- monoclinic CdSiAsP (space group Cc, no. 9): DFT-r2SCAN high-frequency dielectric constant ε∞ (r2SCAN) 10.40
- stetindite (CeSiO4): DFT-r2SCAN high-frequency dielectric constant ε∞ (r2SCAN) 5.19
- Ca3Ga2P4 (space group C2/c): DFT-r2SCAN high-frequency dielectric constant ε∞ (r2SCAN) 8.63
- Zn2AlO2N (space group Cmc21): DFT-r2SCAN high-frequency dielectric constant ε∞ (r2SCAN) 4.13
- Ga2AlTe3 (space group C2/m): DFT-r2SCAN high-frequency dielectric constant ε∞ (r2SCAN) 7.28
- tetragonal Zn2SiTe4 (space group I-4, no. 82): DFT-r2SCAN high-frequency dielectric constant ε∞ (r2SCAN) 8.90
- tetragonal CaCu2O4 (space group I41/a, no. 88): DFT-r2SCAN high-frequency dielectric constant ε∞ (r2SCAN) 8.08
- monoclinic Sr3Si2As4 (space group C2/c, no. 15): DFT-r2SCAN high-frequency dielectric constant ε∞ (r2SCAN) 8.35
- monoclinic Ag2BiGa2Al7S16 (space group C2, no. 5): DFT-r2SCAN high-frequency dielectric constant ε∞ (r2SCAN) 5.22
- calcium ferrite-type MgAl2O4 (space group Pnma, no. 62): DFT-r2SCAN high-frequency dielectric constant ε∞ (r2SCAN) 3.09 [experimental value: MgAl2O4 (Fd-3m): electronic permittivity 2.77 (300 K, infrared reflectance)]
- monoclinic SrGa2As2 (space group P2/m, no. 10): DFT-r2SCAN high-frequency dielectric constant ε∞ (r2SCAN) 11.59
- α-SrAl2O4: DFT-r2SCAN high-frequency dielectric constant ε∞ (r2SCAN) 2.77
- orthorhombic SrSc2S4 (space group Pnma, no. 62): DFT-r2SCAN high-frequency dielectric constant ε∞ (r2SCAN) 6.46
- orthorhombic La3AlSe6 (space group Cmc21, no. 36): DFT-r2SCAN high-frequency dielectric constant ε∞ (r2SCAN) 6.25
- K2Sn2S3 (space group I213): DFT-r2SCAN high-frequency dielectric constant ε∞ (r2SCAN) 5.69
- triclinic Ca2Bi10O17 (space group P1, no. 1): DFT-r2SCAN high-frequency dielectric constant ε∞ (r2SCAN) 5.40